DFT results

Crystal  Space group  System  Theory  Mean atomic volume [Å³/atom]  experimental value
Y2Sc5GaN8  P4/mmm  -  r2SCAN  12.1  -
SiC  I-4m2  -1% (001) biaxial strain  PBEsol  10.4  unstrained SiC (R3m): volume = 10.35 Å³/atom (diffraction)
Ga2In4P3Sb3  P3m1  -  PBEsol  28.0  -
CuAl  P63/mmc  -  PW91  15.6  CuAl (C2/m): volume = 14.03 Å³/atom (diffraction)
Sn2ZnCdO6  R3  -  SevenNet-0 (machine-learned potential)  12.7  -
PbMgLi2  Fm-3m  -  rev-vdW-DF2  19.6  volume = 19.49 Å³/atom (diffraction)
InScO3  R32  -1.5% (0001) biaxial strain  PBE  12.4  -
Ti5Al2C3  R-3m  -  r2SCAN  13.1  -
TlCdI3  Cmcm  -  PBE  38.9  -
willemite-II Si3N4  I-43d  -  PBE  9.8  Si3N4 (P63/m): volume = 10.39 Å³/atom (150 K, diffraction)
Ni2GeSi  Pmn21  +1% (010) biaxial strain  PET-OMat-S (machine-learned potential)  13.0  -
Co3C  Pnma  -  PBEsol  8.7  -
NaCl-type CaTe  -  -  PBE  32.6  volume = 31.93 Å³/atom (diffraction)
Ti3HfO8  C2/m  +1% (100) biaxial strain  PET-MAD-S 1.6 (machine-learned potential)  11.0  -
romarchite (SnO)  -  -2.25% (001) biaxial strain  PBE+rVV10L  17.3  unstrained SnO (P4/nmm): volume = 17.46 Å³/atom (diffraction)
NbVO4  Cmmm  under 8 GPa pressure  PBEsol  10.4  -
ZrHf  P-6m2  +2% (0001) biaxial strain  PBE  23.5  -
PtIrTi2Si4  Pm  under uniaxial strain of +0.5% in the [010] direction  PET-MAD-S 1.6 (machine-learned potential)  14.6  -
In6SbAs2P3  P31m  +1% (0001) biaxial strain  PBE  29.5  -
tetragonal Ru2Sr3O7  -  under uniaxial strain of -1.2% in the [001] direction  PBEsol  12.8  unstrained Ru2Sr3O7 (I4/mmm): volume = 12.96 Å³/atom (diffraction)
SnSi3Ge4  P1  ordered, space group Cm, 42% unlike pairs  MACE-MPA-0 (machine-learned potential)  23.4  -
BaEuHf2O6  P4/mmm  -  PBEsol  14.0  -
Hf4ZrC2N3  Imm2  +1.5% biaxial strain in the (001) plane  PBE  12.4  -
Sn2HfPb3O9  P4/mmm  under 10 GPa pressure  PBE  13.4  -
Sc2GeSiO7  Cm  at 12 GPa  PBE  11.3  -
Pb2Cs2Br3Cl3  R-3m  -  PBEsol  37.8  -
In2Sc5N7  I4/mmm  under uniaxial strain of -0.75% in the [001] direction  PET-OMat-S (machine-learned potential)  11.9  -
alpha-Zr  -  -  CHGNet 0.3.0 (machine-learned potential)  23.5  volume = 23.28 Å³/atom (diffraction)
GaYN2  P-4m2  under uniaxial strain of +0.75% in the [001] direction  PBE  15.0  -
rock-salt YAs  Fm-3m  -  revTPSS  24.3  volume = 24.21 Å³/atom (diffraction)
MoNbN2  P-3m1  -  PET-OMAD-S (machine-learned potential)  10.2  -
Zr3SiO8  Pmm2  -  PBEsol  10.8  -